r2SCAN meta-GGA predicts that AsGa₆P₅ (#21) has a formation energy of -0.51 eV atom⁻¹.
rev-vdW-DF2 gives Ge₄SSe₂Te (#6) a formation energy of -0.22 eV atom⁻¹.
r²SCAN+rVV10 predicts that the Ti-Ta compound TiTa (#166) (remark: doubtful: it includes the strain energy of another functional's geometry) has a formation energy of 0.15 eV atom⁻¹.
DFT-LDA gives the tin lead germanide SnPb₄Ge₅ (#44) (remark: doubtful: it includes the strain energy of another functional's geometry) a formation energy of 0.24 eV atom⁻¹.
MACE-MPA-0 (machine-learned potential) gives the vanadium nitride V₂N (#136) a formation energy of -0.98 eV atom⁻¹. Measurements on V2N (P-31m) find a formation enthalpy of -264.5 kJ/mol (298 K).
DFT (PBE) predicts that the Pt-Ni compound PtNi (#129) has a formation energy of -0.04 eV atom⁻¹. As measured, PtNi (P4/mmm) has a formation enthalpy of -19 kJ/mol (298 K, calorimetry).
r²SCAN+rVV10 gives SSe₃SnV (#156) (remark: doubtful: it includes the strain energy of another functional's geometry) a formation energy of -0.62 eV atom⁻¹.
PBE+U predicts that the cesium beryllium chromium fluoride CsBeCrF₆ (#11) has a formation energy of -3.18 eV atom⁻¹.
DFT (PBE) predicts that the strontium zirconium titanium oxide Sr₂ZrTiO₆ (#99) (remark: doubtful: it includes the strain energy of another functional's geometry) has a formation energy of -3.16 eV atom⁻¹.
PBE+U gives the calcium praseodymium manganese oxide CaPrMnO₄ (#39) a formation energy of -3.00 eV atom⁻¹.
PET-OMat-S (machine-learned potential) predicts that AlB₅N₆ (#157) has a formation energy of -1.14 eV atom⁻¹.
DFT (PBEsol) predicts that the lithium aluminum cobalt selenide LiAlCo₄Se₈ (#216) has a formation energy of -0.49 eV atom⁻¹.
DFT-LDA gives WMo3O8 (P-6m2) (remark: doubtful: it includes the strain energy of another functional's geometry) a formation energy of -2.26 eV atom⁻¹.
PBE+D3(BJ) gives MoSSe₃Ta (#156) a formation energy of -0.79 eV atom⁻¹.
rev-vdW-DF2 predicts that the copper oxide CuO (#129) has a formation energy of -0.55 eV atom⁻¹. In the lab, CuO (C2/c) shows a formation enthalpy of -157 kJ/mol, or -0.814 eV/atom (298 K).
DFT (PBEsol) gives BrCd₄PTe₂ (#25) a formation energy of -0.30 eV atom⁻¹.
PET-MAD-S 1.6 (machine-learned potential) predicts that the yttrium gallium lead arsenide Y₂GaPb₂As (#38) has a formation energy of -0.65 eV atom⁻¹.
DFT (PBE) predicts that Hf₂O₈SiZr (#160) (remark: doubtful: it includes the strain energy of another functional's geometry) has a formation energy of -3.03 eV atom⁻¹.
DFT (PBEsol) predicts that the lanthanum bismuth aluminum oxide LaBiAl₂O₆ (#155) (remark: doubtful: it includes the strain energy of another functional's geometry) has a formation energy of -2.75 eV atom⁻¹.
DFT-LDA predicts that double perovskite Ba₂MoO₆Zn has a formation energy of -2.72 eV atom⁻¹.
DFT (PBE) gives C₅GeSi₄ (#160) a formation energy of -0.13 eV atom⁻¹.
MACE-MPA-0 (machine-learned potential) gives the barium lead tin oxide Ba₂PbSn₃O₉ (#123) a formation energy of -2.05 eV atom⁻¹.
DFT-LDA predicts that the chromium manganese arsenide CrMnAs₂ (#58) (remark: doubtful: it includes the strain energy of another functional's geometry) has a formation energy of -0.11 eV atom⁻¹.
r²SCAN+rVV10 gives AlBN2 (P-3m1) (remark: doubtful) a formation energy of -0.56 eV atom⁻¹.
PET-OMAD-S (machine-learned potential) predicts that the Mg-Pt-Ag-Ga compound MgPtAgGa (#216) has a formation energy of -0.36 eV atom⁻¹.
r²SCAN+D3(BJ) predicts that cubic CsPbF3 (Pm-3m) (remark: doubtful: it includes the strain energy of another functional's geometry) has a formation energy of -2.70 eV atom⁻¹.
DFT-LDA predicts that the cobalt platinum silicide CoPt₃Si₄ (#6) (remark: doubtful: it includes the strain energy of another functional's geometry) has a formation energy of -0.72 eV atom⁻¹.
r2SCAN meta-GGA predicts that SrZnO2 (Pnma) has a formation energy of -2.32 eV atom⁻¹.
r²SCAN+D3(BJ) gives LuYAl2O6 (Imm2) a formation energy of -3.65 eV atom⁻¹.
PET-MAD-S 1.6 (machine-learned potential) predicts that CSi₁₁ (#8) has a formation energy of 0.13 eV atom⁻¹.
r2SCAN meta-GGA gives the gallium carbide Ga₄C (#166) a formation energy of 0.44 eV atom⁻¹.
DFT (PBEsol) gives Ge₄Sn (#119) a formation energy of 0.04 eV atom⁻¹.